Computed values

ZrCuSn (space group #186) (+0.5% biaxial strain in the (0001) plane) was studied in HSE06 hybrid DFT, where its volume equals 18.8 Å³/atom.
Ta3Ag (space group #223) was studied in r2SCAN meta-GGA, where its density of states within about 0.2 eV of the Fermi level equals 1.463 states/eV per atom.
SrZnPt2Sn (space group I-4m2) was studied in r2SCAN meta-GGA, where its density of states within about 0.2 eV of the Fermi level equals 0.431 states/eV per atom, its Drude plasma energy (mean over directions) equals 5.690 eV, its Drude plasma energy (in the basal plane) equals 6.026 eV, its Drude plasma energy (along c) equals 4.951 eV, its resistivity times mean free path, ρλ (mean over directions) equals 12.27 10⁻¹⁶ Ω m² and its resistivity times mean free path, ρλ (in the basal plane) equals 10.73 10⁻¹⁶ Ω m².
Within DFT (PBEsol), NbMn4In (space group #216) is found to have a net moment of 0.51 μB/atom.
Within r2SCAN-L, epsilon-Ti2N (space group #136) (-0.75% uniaxial strain along [110]) is found to have a volume of 12.3 Å³/atom. Experiment gives unstrained Ti2N (P42/mnm) a volume of 12.37 Å³/atom (diffraction).
Within DFT-LDA, NaCdP (space group #216) is found to have a volume of 20.3 Å³/atom.
Within vdW-DF3-opt2, ordered Mg0.2Zn0.8Se0.2Te0.8 (space group #44) is found to have an energy of formation of -0.56 eV/atom.
RuRhCdSn (space group F-43m) was studied in rev-vdW-DF2, where its energy of formation equals -0.12 eV/atom.